{"compound": "KLiBi2O6", "space_group": "R3", "method": "PBEsol+D3(BJ)", "conduction-band effective mass [mₑ]": 0.69}
{"compound": "CsCoCl3", "space_group": "R-3m", "system": "on the lattice of CsMnCl3", "method": "WC", "net spin moment [μB/atom]": 0.60}
{"compound": "SrAl2ZrO6", "space_group": "R32", "system": "at 8 gigapascals", "method": "PBE", "remark": "doubtful", "harmonic average of the effective mass of holes over crystal directions [mₑ]": 1.931}
{"compound": "MgZn2O3", "space_group": "P6_3mc", "system": "at 12 gigapascals", "method": "HSE06@PBE", "calculated lowest direct band-gap energy E_dir [eV]": 3.424, "lab value": "MgZn2O3 (alloy, P63mc): band gap 3.99 eV (film, optical transmission)"}
{"compound": "CoNi3Ge2Si2", "space_group": "Pm", "system": "+1.5% biaxial strain in the (001) plane", "method": "SevenNet-l3i5 (machine-learned potential)", "V/N [Å^3/atom]": 12.9}
{"compound": "Li2ZnOSe", "space_group": "P4/mmm", "system": "uniaxial strain ε = -1.2% along [100]", "method": "MACE-MPA-0 (machine-learned potential)", "strain energy per atom [meV atom⁻¹]": 0.545, "longitudinal stress in uniaxial tension (+) or compression (−) [GPa]": -1.119}
{"compound": "YScGaN3", "space_group": "Pm", "method": "r²SCAN", "conduction-band effective mass [mₑ]": 0.41}
{"compound": "SrCaHf2O6", "space_group": "I-42m", "system": "(001) plane strained biaxially by -3.6%", "method": "r²SCAN", "unit cell dimension a [angstrom]": 5.469, "lattice constant c [angstrom]": 8.413, "density ρ [g/cm^3]": 7.663, "average nearest-neighbor distance [angstrom]": 2.135, "minimum distance from Hf to its nearest neighbors [angstrom]": 2.023, "longest Hf–neighbour distance in the first coordination sphere [angstrom]": 2.103}
{"compound": "Mn3NiZn4", "space_group": "Cmmm", "method": "SevenNet-l3i5 (machine-learned potential)", "V/N [Å^3/atom]": 13.2}
{"compound": "lanthanum gallate", "space_group": "Imma", "system": "uniaxial strain ε = +1.5% along [001]", "method": "PBE", "calculated lowest direct band-gap energy E_dir [eV]": 3.204, "lab value": "unstrained LaGaO3 (Pnma): band gap 4.4 eV"}
{"compound": "As3Ga3N4Sb2", "space_group": "P3m1", "system": "at 3 gigapascals", "method": "r²SCAN", "calculated energy gap [eV]": 0.00}
{"compound": "CsCl-type cobalt aluminide", "method": "WC", "electronic DOS in a window of about ±0.2 eV centered on the Fermi energy [states/eV per atom]": 0.402}
{"compound": "In3GaN3As", "space_group": "Pm", "system": "uniaxial strain ε = -3.6% along [100]", "method": "PET-MAD-S 1.6 (machine-learned potential)", "V/N [Å^3/atom]": 16.9}
{"compound": "Cd3Sn3SSe5", "space_group": "P3m1", "method": "SevenNet-l3i5+D3(BJ) (machine-learned potential)", "V/N [Å^3/atom]": 31.8}
{"compound": "InGaSe3", "space_group": "R32", "system": "cell parameters taken from InGaS3", "method": "r²SCAN", "arithmetic mean of the Voigt and Reuss shear moduli [GPa]": 27.81, "VRH-averaged elastic modulus E [GPa]": 78.19, "elastic constant C11 [GPa]": 188.4, "elastic constant C12 [GPa]": 130.2, "elastic constant C13 [GPa]": 109.2}
{"compound": "RhPt", "space_group": "R-3m", "system": "(10-10) plane strained biaxially by -4.5%", "method": "LAK", "electronic DOS in a window of about ±0.2 eV centered on the Fermi energy [states/eV per atom]": 1.335, "Fermi velocity averaged over the Fermi surface [10⁵ m/s]": 4.891}
{"compound": "ZnCdGeSiO6", "space_group": "R3", "system": "+1% uniaxial strain along [0001]", "method": "r²SCAN", "unit cell dimension a [angstrom]": 4.945, "lattice constant c [angstrom]": 14.56, "density ρ [g/cm^3]": 6.049, "average nearest-neighbor distance [angstrom]": 1.866, "minimum distance from Ge to its nearest neighbors [angstrom]": 1.855, "longest Ge–neighbour distance in the first coordination sphere [angstrom]": 1.960}
{"compound": "Mn2Ni2Nb2O9", "space_group": "P-3c1", "method": "PBE+U", "V/N [Å^3/atom]": 11.5}
{"compound": "KNiPS4", "space_group": "P42/mnm", "method": "TPSS", "remark": "doubtful", "harmonic average of the effective mass of holes over crystal directions [mₑ]": 4.592}
{"compound": "TaMoB4", "space_group": "Pmmm", "method": "LDA", "V/N [Å^3/atom]": 8.7}
{"compound": "rutile-type vanadium(II) fluoride", "system": "(001) plane strained biaxially by -0.5%", "method": "MACE-MPA-0 (machine-learned potential)", "V/N [Å^3/atom]": 12.9, "lab value": "unstrained VF2 (P42/mnm): volume 12.44 Å³/atom (diffraction)"}
{"compound": "CdMnTe2", "space_group": "P4/mmm", "method": "PBE", "remark": "not the ground state", "formation energy from the elements [eV/atom]": -0.14}
{"compound": "SnSi3", "space_group": "R3m", "system": "(0001) plane strained biaxially by +0.75%", "method": "PBEsol", "unit cell dimension a [angstrom]": 4.065, "lattice constant c [angstrom]": 39.56, "density ρ [g/cm^3]": 3.572, "average nearest-neighbor distance [angstrom]": 2.432, "minimum distance from Sn to its nearest neighbors [angstrom]": 2.535, "longest Sn–neighbour distance in the first coordination sphere [angstrom]": 2.598}
{"compound": "Pt3Ge", "space_group": "Pm-3m", "system": "cell parameters taken from Pt3Sn", "method": "PBEsol", "electronic DOS in a window of about ±0.2 eV centered on the Fermi energy [states/eV per atom]": 0.414, "Fermi velocity averaged over the Fermi surface [10⁵ m/s]": 2.987, "arithmetic mean of the Voigt and Reuss shear moduli [GPa]": 36.71, "VRH-averaged elastic modulus E [GPa]": 102.4, "elastic constant C11 [GPa]": 205.5, "elastic constant C12 [GPa]": 139.6}
{"compound": "Pb2SnTe4", "space_group": "Ama2", "method": "PBE", "density ρ [g/cm^3]": 6.629, "average nearest-neighbor distance [angstrom]": 2.929, "unit cell dimension a [angstrom]": 11.27, "unit-cell edge length b [angstrom]": 11.43, "lattice constant c [angstrom]": 8.119, "average Te-site bond length (first coordination sphere) [angstrom]": 2.807}
{"compound": "Nb2WSnSe8", "space_group": "Imm2", "method": "LDA", "V/N [Å^3/atom]": 22.1}
{"compound": "barium sulfide", "space_group": "P6_3/mmc", "system": "NiAs-type starting geometry", "method": "PET-OMAD-S (machine-learned potential)", "V/N [Å^3/atom]": 32.0, "lab value": "BaS (Fm-3m): volume 32.58 Å³/atom (diffraction)"}
{"compound": "CoPd2NiGe4", "space_group": "Pm", "system": "at 3 GPa", "method": "LDA", "calculated energy gap [eV]": 0.00}
{"compound": "LiPt3B", "space_group": "P6/mmm", "method": "PET-OMat-S (machine-learned potential)", "formation energy from the elements [eV/atom]": -0.50}
{"compound": "In3GaSb4", "space_group": "Cm", "system": "(001) plane strained biaxially by -1%", "method": "PBE", "unit cell dimension a [angstrom]": 15.16, "unit-cell edge length b [angstrom]": 4.582, "lattice constant c [angstrom]": 8.050, "density ρ [g/cm^3]": 5.428, "average nearest-neighbor distance [angstrom]": 2.774, "minimum distance from Sb to its nearest neighbors [angstrom]": 2.686}
{"compound": "CuZnS2", "space_group": "C2/m", "method": "PBEsol", "electronic DOS in a window of about ±0.2 eV centered on the Fermi energy [states/eV per atom]": 0.323, "Fermi velocity averaged over the Fermi surface [10⁵ m/s]": 5.849}
{"compound": "lutetium pyrosilicate", "space_group": "Fd-3m", "system": "uniaxial strain ε = -1% along [110]", "method": "r²SCAN", "V/N [Å^3/atom]": 9.8, "lab value": "unstrained Lu2Si2O7 (C2/m): volume 12.51 Å³/atom (293 K, diffraction)"}